Computed values

Cd$_{3}$ZnSe$_{2}$Te$_{2}$ (space group Cmm2) was studied in r2SCAN meta-GGA, where its bulk modulus K equals 48 GPa.
The (100) surface of TaNbTe8 (space group P422) (13.3 Å film) was studied in DFT (PBE), where its average nearest-neighbor distance equals 2.900 angstrom, its distance between the top and bottom atomic planes of the slab equals 10.76 angstrom and its shortest nearest-neighbor distance equals 2.865 angstrom.
Within PET-MAD-S 1.6 (machine-learned potential), arsenic replacing nitrogen (AsN) in In$_{2}$NSb (space group P$\bar{4}$m2) (1 in 8) is found to have a substitution energy E$_{sub}$ of -1.58 eV.
Within DFT (PBEsol), a (110) surface slab of InSb (about 12 Å thick, with P for the outermost Sb) is found to have an electron affinity χ of 4.43 eV.
The (100) surface of AlGa2N3 (space group Imm2) (7.9 Å film) was studied in DFT (PBE), where its ionization potential equals 5.56 eV.
In experiments on SiO2 (P1), the volume is 14.74 Å³/atom (diffraction). Within DFT (PBEsol), SiO2 (space group P1) is found to have a mean atomic volume of 17.2 Å³/atom.
Within WC, yttrium replacing hafnium (YHf) (site 2 of 2) in Hf$_{2}$ZrTiSi$_{4}$ (space group Pm) (under +4.5% of biaxial strain in the (001) plane (on the ordered crystal's own axes), 25% Y) is found to have a density of states N(E) averaged over approximately E$_{F}$ ± 0.4 eV of 0.374 states/eV per atom.
Within DFT (PBEsol), the HfZrN$_{2}$ (11$\bar{2}$0) surface (space group P$\bar{6}$m2) (9.4 Å film) is found to have a surface energy per unit area of 2.84 J m-2.
Within DFT (PBEsol), the Sc$_{2}$In$_{2}$AlN$_{5}$ (010) surface (space group Imm2) (9.1 Å film) is found to have an average nearest-neighbor distance of 2.172 angstrom, a distance between the top and bottom atomic planes of the slab of 6.946 angstrom and a shortest nearest-neighbor distance of 2.059 angstrom.
Within DFT (PBE), the K$_{3}$P (0001) surface (space group P6$_{3}$/mmc) (15.2 Å film) is found to have an electron affinity χ of 1.86 eV.
The (010) surface of WMoGe2Si2 (space group Cm) (9.8 Å film) was studied in r2SCAN meta-GGA, where its density of states N(E) averaged over approximately E$_{F}$ ± 0.2 eV equals 0.561 states/eV per atom.
Within r2SCAN meta-GGA, W$_{2}$MoC$_{3}$ (space group Cm) is found to have a mean bond length at the Mo site for 6-fold coordination of 2.201 angstrom.
InAlS$_{3}$ (space group R3c) was studied in r2SCAN meta-GGA, where its computed bandgap energy equals 2.02 eV.
VNiSi (space group F$\bar{4}$3m) was studied in DFT (PBE), where its total magnetic moment per atom equals 0.30 μB/atom.
the Cd$_{2}$SSe (100) surface (space group Pmn2$_{1}$) (8.4 Å film) was studied in HSE06@PBE, where its electron affinity χ equals 4.14 eV.
In the lab, AgAsO3 (Pca21) shows a volume of 13.57 Å³/atom (diffraction). AgAsO$_{3}$ (space group C2/c) was studied in DFT (PBE), where its mean atomic volume equals 15.9 Å³/atom.
WHfO4 (space group Pmmm) was studied in SCAN, where its density of states N(E) averaged over approximately E$_{F}$ ± 0.4 eV equals 0.482 states/eV per atom.
GeBi2Sb2Te7 (space group P3m1) was studied in rVV10, where its lattice constant a equals 4.421 angstrom and its cell parameter along the c axis equals 23.97 angstrom.
Sr substituting for Lu in LuH3O3 (space group P63) (1 in 4) was studied in DFT (PBEsol) (remark: doubtful: the moment doesn't fit the electron count, so bands are partly filled on this k-mesh), where its total spin moment per cell equals 0.706 Bohr magnetons and its highest spin magnetic moment among all atomic sites equals 0.060 Bohr magnetons.
As measured, bulk HfO2 (phase not stated) has a smallest direct gap of 5.9 eV. Within HSEsol, the (010) surface of HfO2 (space group P21212) (7.7 Å film) is found to have a computed lowest direct bandgap of 3.216 eV.
InGa$_{2}$Sb$_{3}$ (space group Cm) was studied in DFT (PBE) (remark: doubtful: it relaxed to a cell whose proportions differ from the given one's by over 8%), where its mean atomic volume equals 32.1 Å³/atom.
Within MACE-MPA-0 (machine-learned potential), Al$_{2}$NP (space group R3m) (remark: without LO-TO splitting) is found to have a top zone-centre optical mode of 638 cm^-1.
When bulk SiC (4H, P63mc) is measured, the band gap is 3.26 eV (300 K). Within HSE06@PBE, the 4H-SiC (10$\bar{1}$0) surface (8.0 Å film, hydrogen-capped) is found to have a computed bandgap energy of 3.77 eV.
Within DFT-LDA, the CoNiSi (001) surface (space group Pnma) (10.5 Å film) is found to have a density of states N(E) averaged over approximately E$_{F}$ ± 0.2 eV of 0.931 states/eV per atom.
A neutral tellurium-on-bismuth antisite defect (TeBi) (next to 1 Se and 5 Te) in a sheet of Bi$_{2}$Sb$_{2}$SeTe$_{5}$ (20-atom cell, from the pure elements) was studied in DFT (PBEsol), where its formation enthalpy equals 1.14 eV.
Measurements on MoS2 (P63/mmc) find a formation enthalpy of -275.4 kJ/mol (298 K). Within PBE+D3(BJ), rhombohedral MoS$_{2}$ is found to have a formation energy per atom of -1.01 eV/atom.
the CoPd (100) surface (space group Pmmn) (5.3 Å film) was studied in optB88-vdW, where its density of states N(E) averaged over approximately E$_{F}$ ± 0.2 eV equals 1.033 states/eV per atom, its degree of spin polarisation around E$_{F}$ equals -73.54 % and its highest spin magnetic moment among all atomic sites equals 2.027 Bohr magnetons.
A neutral titanium-on-antimony antisite defect (TiSb) in Ti$_{3}$W$_{3}$Sb$_{2}$ (space group R32) (32-atom cell) was studied in r2SCAN meta-GGA, where its density of states N(E) averaged over approximately E$_{F}$ ± 0.4 eV equals 0.616 states/eV per atom.
Within MACE-MPA-0 (machine-learned potential), chlorine replacing oxygen (ClO) (site 2 of 4) in BaSrRu$_{2}$O$_{6}$ (space group Amm2) (1 in 18) is found to have a substitution energy E$_{sub}$ of 1.80 eV.
the TiNbC$_{2}$ (110) surface (space group P4/mmm) (8.8 Å film) was studied in DFT (PBEsol), where its work function equals 3.96 eV.
YCoNi3B (space group C222) was studied in DFT (PBEsol) (remark: doubtful), where its density of states N(E) averaged over approximately E$_{F}$ ± 0.4 eV equals 0.759 states/eV per atom.
Within DFT (PBE), the PdCuSn$_{2}$ (010) surface (space group Pnnm) (3.5 Å film) is found to have a surface energy per unit area of 0.71 J m-2.